crystal; space group; case; method; remark; result; lab value
HfCaNP; R3m; -; PBE; -; ΔEf -1.28 eV atom⁻¹; -
Al5InN5As; P3m1; -; TPSS; -; near-Fermi-level density of states (DOS, window half-width ≈ 0.4 eV) 0.117 states/eV per atom; -
Ti2PbBaO6; Pmm2; -; PBEsol; doubtful; electron band mass 0.68 mₑ; -
SnF4; I4/mmm; -; GW (G0W0 from PBE); -; theoretical Eg 6.36 eV; -
ordered In0.5Sc0.5N; P3m1; -; r2SCAN; -; ΔEf -1.01 eV atom⁻¹; -
AlGaO3; R3m; -; TPSS; -; ΔEf -1.95 eV atom⁻¹; -
HfGe5N8; I-4; -; PBEsol; -; "density 6.494 g/cm³; mean distance to the closest neighbouring atom 1.857 Å; cell parameter a 6.956 Å; cell length c 6.908 Å; ⟨d⟩ from the Hf site to its 4 NNs 1.998 Å"; -
Pb3Ti2SnO9; Cm; +1.5% shear strain between [001] and [010]; r2SCAN; doubtful; mh* (harmonic average over directions) 0.662 mₑ; -
VCsO2; P4/mmm; -; PBEsol; not the ground state; average volume per atom 16.5 Å^3/atom; -
MoWS2Se2; P-6m2; (0001) in-plane biaxial strain of -4.5%; LDA; -; theoretical minimum vertical band gap 1.216 eV; MoWS2Se2 (alloy, P63/mmc): optical gap = 1.74 eV (nanostructure, UV-Vis absorbance)
Hf6CN5; P-3m1; +1% uniaxial strain along [1-100]; r2SCAN; -; mean transverse normal strain -0.261 %; -
HfCl4; P2/c; -; LDA; -; average volume per atom 24.1 Å^3/atom; volume = 27.35 Å³/atom (diffraction)
PtS2; P-3m1; -; LDA; without LO-TO splitting; highest optical phonon frequency at Γ 335 cm-1; PtS2 (P-3m1): highest zone-centre phonon = 343 cm⁻¹ (film, Raman)
Al2GaInO6; R3; -3.6% biaxial (10-10) strain at constant perpendicular cell length; LDA; -; "total energy per atom referenced to zero strain 42.16 meV/atom; average in-plane stress (tensile positive) -21.16 GPa"; -
SnGe; P63/mmc; -; TPSS; doubtful: it relaxed to a cell whose proportions differ from the given one's by over 8%; theoretical Eg 0.00 eV; -
WTi2Ge6; C222; (001) in-plane biaxial strain of -1.5%; r2SCAN; -; "longest W–neighbour distance in the first coordination sphere 2.788 Å; (001) out-of-plane strain 0.488 %"; -
V7Cr3Si6; P-62m; -; PBE; -; highest spin magnetic moment among all atomic sites 1.800 μB; -
Fe2Co3Ni2; I4mm; +2.4% uniaxial strain along [110]; PBE; -; "cell parameter a 2.491 Å; cell length c 25.27 Å; density 8.600 g/cm³; mean distance to the closest neighbouring atom 2.463 Å; distance from cobalt to the closest atom in its first coordination shell 2.432 Å; longest Co–neighbour distance in the first coordination sphere 2.593 Å"; -
NbHfCaLiO6; F-43m; -; LDA; -; average volume per atom 12.5 Å^3/atom; -
rhombohedral CsGeCl3; R3m; uniaxial [1-100] strain of +1.5%; PBE; without LO-TO splitting; highest optical phonon frequency at Γ 228 cm-1; unstrained CsGeCl3 (R3m): highest zone-centre phonon = 237 cm⁻¹ (powder, unpolarised Raman)
HgSiSb2; R3m; -; MACE-MPA-0 (machine-learned potential); -; average volume per atom 32.3 Å^3/atom; -
InGaZnO4; R3m; +0.75% biaxial strain in the (0001) plane; r2SCAN; -; average volume per atom 11.7 Å^3/atom; -
AlMn2B2 MAB phase; Cmmm; -; LDA (VWN); -; "near-Fermi-level density of states (DOS, window half-width ≈ 0.2 eV) 0.693 states/eV per atom; spin polarisation of the electronic states near the Fermi level 9.68 %; highest spin magnetic moment among all atomic sites 0.175 μB"; ordered moment = 0.71 μB (for Mn, at 1.6 K, by neutron diffraction)
cubic TaKO3; -; uniaxial [111] strain of -3%; PBEsol; doubtful: the result may have an error that comes from the set-up or the analysis; electron band mass 0.40 mₑ; unstrained TaKO3 (perovskite, Pm-3m): electron mass = 0.8 m_e (density-of-states, Seebeck coefficient)